DFT results

According to AM05, Ag3Co3Al (space group R3m) (non-spin-polarized) has a density of states within about 0.2 eV of the Fermi energy of 1.359 states/eV per atom. At the optPBE-vdW level, C2H5SbO2 (space group P1) (P = 4 GPa) shows a theoretical band gap E_g of 3.44 eV. At the MEAM (force field) level, Fe3Pt (space group P4/mmm) shows a volume per atom of 12.4 Å³ per atom. Experiment gives Fe3Pt (Pm-3m) a volume of 12.97 Å³/atom (diffraction). At the r2SCAN level, Lu3Ru2Zn4 (space group C2/m) shows a first-shell ⟨d⟩ at the Lu site of 3.009 angstrom. According to PBEsol, Al13C2 (space group R-3m) has a density of states within about 0.4 eV of the Fermi energy of 0.326 states/eV per atom, a shear modulus (VRH average) of 19.25 GPa, a modulus of elasticity (Hill average) of 52.87 GPa, an elastic stiffness coefficient c11 of 90.85 GPa, an elastic stiffness coefficient c12 of 53.17 GPa and an elastic stiffness coefficient c13 of 54.24 GPa. According to r2SCAN, ZnN (space group F-43m) (on the lattice of CoN) has an avg. NN distance r_NN of 1.827 angstrom and an average of the 4 shortest interatomic distances from the Zn site of 1.827 angstrom. According to LDA, Pd6AuCu2Sn3 (space group Pmmm) (biaxially strained by -2.25% in the (010) plane, cell otherwise fixed) has a density of states within about 0.4 eV of the Fermi energy of 0.436 states/eV per atom. According to PBEsol, cubic double perovskite Ba2YNbO6 (under biaxial strain of +0.8% in the (001) plane) (remark: doubtful) has a hole effective mass (harmonic mean over directions) of 1.418 m_e. At the evGW0@r2SCAN level, NaLiV2Se3S (space group C2/m) shows a theoretical band gap E_g of 0.81 eV. At the r2SCAN level, Ni2PdIn2 (space group P3m1) (remark: doubtful: it includes the strain energy of another functional's geometry) shows an E_form of -0.21 eV per atom. According to HSE06, AuCu2Al (space group F-43m) has a theoretical band gap E_g of 0.00 eV. According to PBEsol, Cu2VGaO4 (space group P-6m2) (with the lattice vectors of Cu2AlGaO4) has a density of states within about 0.4 eV of the Fermi energy of 0.305 states/eV per atom, a spin polarisation near the Fermi level of 70.18 % and a largest single-site spin moment (m_max) of 1.495 μB.